1T-tantalum diselenide, -1% biaxial strain in the (0001) plane
functional: PBE+D3(BJ)
atomic volume: 20.7 Å³ per atom
observed: unstrained TaSe2 (P63/mmc): volume = 21.75 Å³/atom (diffraction)

HfTaO4 [R-3m], -0.5% uniaxial strain along [0001]
functional: PBE
atomic volume: 10.7 Å³ per atom